First-principles data

Compound	Symmetry	System	Functional	Remark	Result	observed
C<sub>2</sub>Cr<sub>3</sub>HfN<sub>2</sub>	R-3m	-	HISS	not the ground state	net magnetic moment μ 1.00 Bohr magnetons per atom	-
Nb<sub>2</sub>Si<sub>4</sub>TaW<sub>4</sub>Zr	Amm2	-	r²SCAN	-	incompressibility 234 GPa	-
tantalum boride (Ta<sub>3</sub>B<sub>4</sub>)	Immm	biaxial ε<sub>∥</sub> = -1.2%, (001) plane	MACE-MPA-0 (machine-learned potential)	-	atomic volume 10.3 Å3/atom	unstrained Ta3B4 (Immm): volume 10.30 Å³/atom (diffraction)
Al<sub>3</sub>CuIrLa<sub>3</sub>Ni	P-62m	-	HSE06	-	computed E<sub>g</sub> 0.00 eV	-